Calculated properties

Task: estimate the SevenNet-l3i5 (machine-learned potential) result for YLaAl2O6 (P2_1/c, no. 14) (remark: without LO-TO splitting).
Answer: highest phonon wavenumber at q = 0 (without LO–TO splitting) 837 cm-1

Q: What does PET-OMat-S (machine-learned potential) give for KCrSSe (R3m, no. 160) (remark: without LO-TO splitting)?
A: The highest phonon wavenumber at q = 0 (without LO–TO splitting) is 294 cm-1.

Task: estimate the LDA result for lithium hexafluoroaurate (LiAuF6) (R-3, no. 148) (ε_biax = +1.6% in the (0001) plane, all other strains zero) (remark: without LO-TO splitting).
Answer: highest phonon wavenumber at q = 0 (without LO–TO splitting) 619 cm-1

Q: What does MACE-MPA-0 (machine-learned potential) give for InGaAl3N5 (R3m, no. 160) (remark: without LO-TO splitting)?
A: The highest phonon wavenumber at q = 0 (without LO–TO splitting) is 812 cm-1.

Q: What does PBE give for hexagonal lithium phosphide (ε_biax = +1% in the (11-20) plane, all other strains zero) (remark: without LO-TO splitting)?
A: The highest phonon wavenumber at q = 0 (without LO–TO splitting) is 469 cm-1.

Task: estimate the PET-OMAD-S (machine-learned potential) result for Sn3SeTe2 (P-3m1, no. 164) ((0001)-plane biaxial strain: -2.25%) (remark: without LO-TO splitting).
Answer: highest phonon wavenumber at q = 0 (without LO–TO splitting) 136 cm-1

Q: What does PBEsol give for cubic barium zirconate (Pm-3m, no. 221) (remark: without LO-TO splitting)?
A: The highest phonon wavenumber at q = 0 (without LO–TO splitting) is 502 cm-1.
Experimentally, it has a highest zone-centre phonon of 516 cm⁻¹ (cubic perovskite, single crystal, infrared reflectivity with Kramers-Kronig analysis).

Q: What does PET-MAD-S 1.6 (machine-learned potential) give for In2PSb (P3m1) (at 3 GPa) (remark: without LO-TO splitting)?
A: The highest phonon wavenumber at q = 0 (without LO–TO splitting) is 313 cm-1.

Task: estimate the PBE+D3(BJ) result for AuScCl4 (C2/m, no. 12) (P = 1.5 GPa) (remark: without LO-TO splitting).
Answer: highest phonon wavenumber at q = 0 (without LO–TO splitting) 317 cm-1

Task: estimate the PBE result for wurtzite zinc sulfide (ε_biax = -1.5% in the (0001) plane, all other strains zero) (remark: without LO-TO splitting).
Answer: highest phonon wavenumber at q = 0 (without LO–TO splitting) 333 cm-1
Measurements on unstrained ZnS (F-43m) find a highest zone-centre phonon of 277.5 cm⁻¹ (16 K, Raman scattering).

Task: estimate the SevenNet-l3i5 (machine-learned potential) result for TiPdSi2 (Pmc21) (remark: doubtful: it relaxed to a cell whose proportions differ from the given one's by over 8%; without LO-TO splitting).
Answer: highest phonon wavenumber at q = 0 (without LO–TO splitting) 435 cm-1

Q: What does PET-OMat-S (machine-learned potential) give for Ta2NbP3 (P-62c) (remark: without LO-TO splitting)?
A: The highest phonon wavenumber at q = 0 (without LO–TO splitting) is 406 cm-1.

Task: estimate the r²SCAN result for LiPdGa2 (Fm-3m, no. 225) ((001)-plane biaxial strain: +0.8%) (remark: without LO-TO splitting).
Answer: highest phonon wavenumber at q = 0 (without LO–TO splitting) 355 cm-1

Q: What does PBE give for bismuth antimonate (BiSbO4) (Cmmm, no. 65) (remark: doubtful; without LO-TO splitting)?
A: The highest phonon wavenumber at q = 0 (without LO–TO splitting) is 664 cm-1.
As measured, BiSbO4 (C2/c) has a highest zone-centre phonon of 783 cm⁻¹ (powder, Raman).

Task: estimate the SevenNet-l3i5 (machine-learned potential) result for TiTaNbN3 (I4mm, no. 107) (remark: without LO-TO splitting).
Answer: highest phonon wavenumber at q = 0 (without LO–TO splitting) 534 cm-1

Q: What does PET-OMAD-S (machine-learned potential) give for zinc-blende GaP (F-43m) (remark: without LO-TO splitting)?
A: The highest phonon wavenumber at q = 0 (without LO–TO splitting) is 347 cm-1.
In experiments on GaP (F-43m), the highest zone-centre phonon is 366 cm⁻¹ (300 K, infrared reflectivity).